Formula  Space group  Method  Result  observed
YbOs2Si  Cmcm  r2SCAN  largest atomic moment 0.28 μB; magnetisation 0.00 T; size of the spin polarisation at Fermi level 0.0 %; lead of parallel spins over the best other order -1 meV per magnetic atom  -
NaTl2InF6  R3  PBE0  volume 18.7 Å³ per atom  -
LaOSe  Cmce  an optimally tuned hybrid (PBE-based, with a spin-orbit correction)  calculated excess of the least direct gap over the band gap, by the optimally tuned hybrid 0.90 eV  -
manganese vanadium telluride MnVTe₂  P-3m1  r2SCAN  formation energy -0.59 eV per atom  -
ZrCl3  P63/mcm  r²SCAN+rVV10  magnetic moment 0.03 μB per atom  -
Sc-Cu-Al compound Sc₂CuAl₃  P6₃/mmc  r2SCAN  formation energy -0.51 eV per atom  -
iron bromide FeBr₃  R-3c  r²SCAN+rVV10  calculated band gap 0.85 eV  -
zirconium iridium silicide ZrIrSi  Pnma  r2SCAN  volume 16.0 Å³ per atom  -
yttrium ruthenium phosphide YRu₄P₁₂  Im-3  r2SCAN  calculated band gap 0.00 eV  band gap 0 eV (filled skutterudite, a metal, no gap)
La-Cu-Ga compound LaCuGa₃  I4mm  r2SCAN  calculated band gap 0.00 eV  band gap 0 eV (a metal, no gap)
lithium lutetium oxide LiLuO₂  P2/m  HSE06  formation energy -2.94 eV per atom  -
NaYGeO₄  Cmcm  PBE  calculated band gap 3.26 eV  -
Ag-Ti-In compound Ag₂TiIn  I4/mmm  r2SCAN  bulk modulus 103 GPa  -
lithium iron oxide LiFe₂O₃  P2  r²SCAN+U+rVV10  largest atomic moment 3.86 μB; magnetisation 0.00 T; lead of parallel spins over the best other order -34 meV per magnetic atom  -
cesium thallium lutetium fluoride CsTl₂LuF₆  R3  HISS  calculated band gap by HISS 5.85 eV; calculated excess of the least direct gap over the band gap by HISS 0.09 eV  -
sodium copper sulfide Na₃Cu₇S₇  P-6m2  r2SCAN  magnetic moment 0.00 μB per atom  -